At the DFT-PBEsol level, Ba2ZrPbO6 (#123) (+3% [001] uniaxial strain) shows a V/N of 15.4 Å3/atom.
At the SevenNet-0 (machine-learned potential) level, Gadox (Gd2O2S) shows a V/N of 17.4 Å3/atom. When it is measured, the volume is 17.12 Å³/atom (diffraction).